At the PET-OMat-S (machine-learned potential) level, TiCoRhSi [Cmmm, no. 65] (+1% isotropic strain within the (001) plane) shows an E_strain of 3.021 meV/atom and a mean in-plane stress σ∥ (positive = tensile) of 3.743 GPa. At the PET-OMat-S (machine-learned potential) level, Hf2V6SiGe3 [C2] shows a bulk modulus B0 of 154 GPa. According to DFT-LDA, BaTa7O9 [P4/mmm, no. 123] (remark: doubtful: it includes the strain energy of another functional's geometry) has an enthalpy of formation of -2.67 eV atom⁻¹. At the DFT-LDA level, CaMgCd2Al2 [P-3m1, no. 164] (remark: doubtful: it includes the strain energy of another functional's geometry) shows an enthalpy of formation of -0.18 eV atom⁻¹. According to DFT-LDA, GeSiC [I-4m2, no. 119] has a density of states N(E) averaged over approximately EF ± 0.2 eV of 0.160 states/eV per atom. According to HSE, InTaO4 [Cmcm] (-2.4% biaxial strain in the (001) plane) has a longest Ta–X distance (X = first-shell neighbor) of 1.882 Å and a lattice strain perpendicular to the (001) planes of 1.979 %. According to GGA-PBEsol, Mo2IrO6 [P-3m1] (at 5 GPa) (remark: not the ground state) has a density of states N(E) averaged over approximately EF ± 0.2 eV of 0.350 states/eV per atom, a spin polarization near the Fermi level of -48.40 % and a maximum spin magnetic moment on a single atom of 1.266 μB. At the GGA-PBEsol level, Mn2Fe3Tl4 [P-3m1, no. 164] (at 12 gigapascals) shows a net magnetic moment μ of 1.40 μB/atom. According to EAM (force field), TiMo3 [R-3m, no. 166] (+3% isotropic strain within the (11-20) plane) has an E_strain of 30.20 meV/atom and a mean in-plane stress σ∥ (positive = tensile) of 9.462 GPa. At the PBEsol+DMFT level, Fe2PtGa3 [P4/mmm, no. 123] shows a largest local d moment surviving at long times in the paramagnet of 0.424 μB, a maximum short-time (τ = 0) d-shell moment of 1.756 μB and a mass enhancement factor of 1.528. According to GGA-PBEsol, VS [Pnma] (+1.6% uniaxial strain along [100]) has a density of states N(E) averaged over approximately EF ± 0.2 eV of 0.908 states/eV per atom, an E_strain of 1.226 meV/atom and an axial stress under uniaxial loading (tensile positive) of 1.932 GPa. At the HSE06+D3 level, AlGaTe2 [Cm] (+3% biaxial strain in the (001) plane) shows a unit-cell parameter a of 7.297 Å, a length of lattice vector b of 12.64 Å, a lattice parameter c of 8.842 Å, a volumetric mass density of 4.473 g/cc, an average nearest-neighbour interatomic distance of 2.579 Å and a minimum first-shell distance around Ga of 2.478 Å. According to GGA-PBEsol, CoPt6Fe5 [Cmmm, no. 65] (at 2.5 gigapascals) has a density of states N(E) averaged over approximately EF ± 0.4 eV of 0.831 states/eV per atom, a spin polarization near the Fermi level of -36.09 % and a maximum spin magnetic moment on a single atom of 2.906 μB. According to rev-vdW-DF2, 1T-TiS2 [P-3m1] (-1% uniaxial strain along [0001]) has a computed energy band gap of 0.00 eV. In experiments on unstrained TiS2 (C6 (CdI2 type), P-3m1), the optical gap is 0.7 eV (298 K, near-stoichiometric, slightly Ti-rich). According to GGA-PBEsol, calcium hexaboride (CaB6) [Pm-3m, no. 221] has a bulk modulus B0 of 153 GPa. Experimentally, CaB6 (Pm-3m) has a bulk modulus of 170 GPa (powder, synchrotron XRD in a diamond anvil cell at room temperature). At the TM level, Sn2HfPbO6 [R3, no. 146] shows a directionally averaged hole effective mass (harmonic mean) of 0.505 m0. According to DFT-LDA, VCrMnGe [F-43m, no. 216] (remark: doubtful) has a volume of 11.6 A^3/atom. According to PBEsol+DMFT, BaRuNi3O8 [R-3m, no. 166] has a largest local d moment surviving at long times in the paramagnet of 2.019 μB and a maximum short-time (τ = 0) d-shell moment of 2.476 μB. At the HSE level, Na2SrMnP2O8 [P-3m1] shows a volume of 12.2 A^3/atom. According to PET-OMat-S (machine-learned potential), Nb4Cd3 [I4/mmm, no. 139] has a Voigt–Reuss–Hill shear modulus of 32.31 GPa, a Hill Young's modulus EH of 86.80 GPa, an elastic stiffness constant C11 of 137.2 GPa, an elastic stiffness constant C12 of 116.1 GPa, an elastic stiffness constant C13 of 67.38 GPa and an elastic stiffness constant C33 of 97.75 GPa. At the GGA-PBEsol level, Mg2PbF6 [P-31m, no. 162] shows a bulk modulus B0 of 72 GPa. According to HSE, Lu5Ru4In [P4/mmm] has a density of states N(E) averaged over approximately EF ± 0.2 eV of 0.436 states/eV per atom, a Voigt–Reuss–Hill shear modulus of 56.72 GPa, a Hill Young's modulus EH of 144.2 GPa, an elastic stiffness constant C11 of 217.6 GPa, an elastic stiffness constant C12 of 58.35 GPa and an elastic stiffness constant C13 of 65.94 GPa. At the r2SCAN+D3(BJ)-ATM level, ordered LaCuAl0.5Ga2.5 [Amm2, no. 38] (+1.2% [001] uniaxial strain) shows a density of states N(E) averaged over approximately EF ± 0.2 eV of 0.315 states/eV per atom, an E_strain of 0.992 meV/atom and an axial stress under uniaxial loading (tensile positive) of 1.234 GPa. At the WC level, VAu7 [I4/mmm, no. 139] (lattice fixed to that of VPd7) shows a net magnetic moment μ of 0.29 μB/atom. According to RS-DDH, W4Te5S3 [Cm] has a computed energy band gap of 1.10 eV. According to HSE06+D3(BJ), C18H15ClF3NO [P1, no. 1] has a computed energy band gap of 4.58 eV. According to HSE, ordered YTa0.5Nb0.5N2O [Pm, no. 6] has a unit-cell parameter a of 5.783 Å, a length of lattice vector b of 3.640 Å, a lattice parameter c of 6.145 Å, a volumetric mass density of 6.928 g/cc, an average nearest-neighbour interatomic distance of 2.018 Å and a conventional unit cell angle β of 90.26 degrees. At the rSCAN level, BaLuTe2Cl [P4/mmm, no. 123] shows a computed direct band gap of 1.681 eV. According to SevenNet-l3i5 (machine-learned potential), X2-yttrium orthosilicate (+1% isotropic strain within the (001) plane) has an E_strain of 1.859 meV/atom and a mean in-plane stress σ∥ (positive = tensile) of 2.111 GPa. According to r²SCAN, PdHgIn4 [Fd-3m] has an enthalpy of formation of -0.25 eV atom⁻¹. According to GGA-PBEsol, rutile tin dioxide has a conduction-band effective mass of 0.18 m0. Experimentally, it has an electron mass of 0.3 m_e (density-of-states). At the MACE-MPA-0 (machine-learned potential) level, ZrRuMnAl [F-43m, no. 216] shows a lowest zone-center optical phonon frequency (negative if imaginary) of 172.3 1/cm.